DFT results

According to r²SCAN+rVV10, Ba<sub>3</sub>P<sub>14</sub> (P-3) has an average volume per atom of 27.3 Å³ per atom. Measurements on Ba3P14 (P21/c) find a volume of 24.94 Å³/atom (diffraction). According to r²SCANh, ScWO<sub>4</sub> (P-1) has a formation energy of -2.89 eV/atom.